GGA-PBEsol run on marcasite FeS₂ in Pnnm (remark: without LO-TO splitting) finished: top zone-centre optical mode = 482 1/cm [measured: highest zone-centre phonon = 455 cm⁻¹ (Raman scattering)]
GGA-PBEsol run on TiCu₂Al in P4mm finished: Debye temperature from elastic constants = 385.1 K